Computed values

| compound | symmetry | case | method | remark | result | measured |
|---|---|---|---|---|---|---|
| wurtzite magnesium selenide | - | - | DFT-LDA | - | computed VBM–CBM gap 2.4 eV | MgSe (zinc blende, F-43m): band gap = 4.05 eV (300 K) |
| tetragonal cobalt distannide | I4/mcm | uniaxial [100] strain of +1.2% | HSE | - | lowest ω_opt(Γ) (< 0 if imaginary) 100.2 cm^-1 | - |
| SiGe9 | I-4m2 | - | GGA-PBEsol | - | computed Eg^dir 0.230 eV | - |
| tetragonal Al5P4As | I-4 | - | GGA-PBEsol | - | second-order elastic constant C13 63.87 GPa; second-order elastic constant C33 123.8 GPa; second-order elastic constant C44 57.79 GPa; isotropic Poisson ratio (VRH) 0.275; empirically estimated Vickers hardness 6.705 GPa; polycrystalline longitudinal sound velocity 7.347 km/s | - |
| trigonal Hf2PtTe6 | P-3m1 | - | rVV10 | - | DOS near EF (about ±0.2 eV) 0.280 states/eV per atom; Hill shear modulus 20.73 GPa; Young's modulus (Voigt–Reuss–Hill average) 51.81 GPa; second-order elastic constant C11 89.04 GPa; second-order elastic constant C12 24.54 GPa; second-order elastic constant C13 18.04 GPa | - |
| trigonal lithium gallium telluride | P3m1 | - | GGA-PBEsol | without LO-TO splitting | ω_max(Γ) 339 cm^-1 | LiGaTe2 (I-42d): highest zone-centre phonon = 340 cm⁻¹ (Raman and infrared spectra) |
| trigonal Si3C | P31m | - | GGA-PBEsol | - | Hill shear modulus 92.01 GPa; Young's modulus (Voigt–Reuss–Hill average) 225.4 GPa; maximum zone-centre vibrational frequency of the computational cell 816.2 cm^-1; enthalpy of mixing ΔH_mix with respect to pure P63/mmc silicon and P63/mmc carbon 60.62 meV atom⁻¹; isotropic Poisson ratio (VRH) 0.225; empirically estimated Vickers hardness 13.89 GPa | - |
| TiNb2Mo3 | Cmm2 | +2.4% biaxial strain in the (100) plane | HSE | - | atomic volume 17 Å3/atom | - |
| triclinic MgGa2Se3Te | P1 | - | DFT-LDA | - | E_form -0.7 eV per atom | - |
| tetragonal Cd4BiTeSBr | I-4m2 | with the lattice vectors of Ca4BiTeSBr | r²SCAN | - | average nearest-neighbour interatomic distance 2.923 Å; mean bond length between the Cd site and its 6 nearest neighbours 3.110 Å | - |
| trigonal Ga5AlPSb5 | P3m1 | - | HISS+SOC | doubtful: the gap is so narrow that the bands may be crossed or inverted | computed Eg^dir 0.080 eV | - |
| rhombohedral SrBi2HfO6 | R3 | at 4 GPa | HSE | - | computed VBM–CBM gap 4.1 eV | - |